{"formula": "ZnBiO2I", "sg": "I4mm", "xc": "r2SCAN+D4", "directionally averaged hole effective mass (harmonic mean) [m_e]": 0.703}
{"formula": "MgCdSe2", "sg": "R3m", "case": "uniaxial strain ∥ [0001]: -1.2%", "xc": "HSE06", "average transverse strain [%]": 0.338}
{"formula": "Ti3Sn", "sg": "Pm-3m", "case": "uniaxial strain ∥ [111]: -0.5%", "xc": "HSE06", "near-Fermi-level density of states (DOS, window half-width ≈ 0.2 eV) [states/eV per atom]": 0.836, "strain energy per atom [meV per atom]": 0.336, "uniaxial tensile stress (negative in compression) [GPa]": -1.251}
{"formula": "AgYPd2", "sg": "P4/mmm", "xc": "PET-OMat-S (machine-learned potential)", "average volume per atom [A^3/atom]": 18.9}
{"formula": "HfTiPt2W2", "sg": "Imm2", "case": "on the lattice of HfTiNi2W2", "xc": "TASK", "near-Fermi-level density of states (DOS, window half-width ≈ 0.2 eV) [states/eV per atom]": 0.756}
{"formula": "Ti3Au", "sg": "I4/mmm", "xc": "OFR2", "average volume per atom [A^3/atom]": 16.4, "measured": "Ti3Au (Pm-3m): volume 17.83 Å³/atom (diffraction)"}
{"formula": "Cs4Na2Li2TeSe3", "sg": "Fmm2", "case": "at a pressure of 6 GPa", "xc": "PBEsol", "remark": "without LO-TO splitting", "highest optical phonon frequency at Γ [cm-1]": 355}
{"formula": "PdIrGe2", "sg": "Pmc21", "xc": "PBEsol", "bulk elastic modulus [GPa]": 169}
{"formula": "Hf2CuC", "sg": "P63/mmc", "xc": "SevenNet-l3i5 (machine-learned potential)", "average volume per atom [A^3/atom]": 15.8}
{"formula": "BNbO4", "sg": "F-43m", "xc": "HSEsol", "calculated electronic band gap [eV]": 6.03}
{"formula": "La2CuGa", "sg": "Pmm2", "xc": "HSE06", "calculated electronic band gap [eV]": 0.00}
{"formula": "In2PbBr6", "sg": "R3", "xc": "PBEsol", "directionally averaged hole effective mass (harmonic mean) [m_e]": 2.266, "polycrystalline shear modulus in the Voigt-Reuss-Hill approximation [GPa]": 4.02, "E_Hill [GPa]": 10.67, "elastic stiffness coefficient c11 [GPa]": 14.65, "elastic stiffness coefficient c12 [GPa]": 8.92}
{"formula": "Au5Cd", "sg": "P-62m", "xc": "PBEsol", "E_f [eV per atom]": -0.09}
{"formula": "Pt3Au2", "sg": "R-3m", "xc": "LDA", "near-Fermi-level density of states (DOS, window half-width ≈ 0.2 eV) [states/eV per atom]": 1.016}
{"formula": "LaIn", "sg": "Cmcm", "xc": "HSE06", "E_f [eV per atom]": -0.63}
{"formula": "CsKCd2SPo2", "sg": "Cm", "case": "+1.2% biaxial strain in the (001) plane", "xc": "r2SCAN", "lowest optical phonon frequency at Γ (imaginary shown as negative) [cm-1]": 40.09}
{"formula": "TiWMo2Si8", "sg": "P4/mmm", "xc": "PET-OMat-S (machine-learned potential)", "E_f [eV per atom]": -0.43}
{"formula": "Zr3S4Te2", "sg": "P3m1", "xc": "rVV10", "bulk elastic modulus [GPa]": 33}
{"formula": "CaLiBi", "sg": "I4/mmm", "xc": "PET-OMAD-S (machine-learned potential)", "elastic stiffness coefficient c44 [GPa]": 12.87, "Hill-averaged Poisson ratio": 0.258, "vL (polycrystal) [km s⁻¹]": 3.232, "transverse acoustic velocity vT in polycrystalline form [km s⁻¹]": 1.847, "Debye temperature from elastic constants [K]": 204.2}
{"formula": "Sr2TiO4", "sg": "Pbam", "xc": "PBEsol", "transverse acoustic velocity vT in polycrystalline form [km s⁻¹]": 3.561, "Debye temperature from elastic constants [K]": 495.7}
{"formula": "Au5Ag", "sg": "P4/mmm", "xc": "r2SCAN", "average volume per atom [A^3/atom]": 17.5}
{"formula": "Li2TlI3", "sg": "P-4m2", "case": "at a pressure of 1 GPa", "xc": "vdW-DF3-opt1", "average volume per atom [A^3/atom]": 31.4}
{"formula": "SrMg2PAs", "sg": "P3m1", "xc": "M08-HX", "calculated minimum direct band gap [eV]": 4.644}
{"formula": "Cd2Zn2Se3Te", "sg": "C2", "xc": "PBEsol", "bulk elastic modulus [GPa]": 55}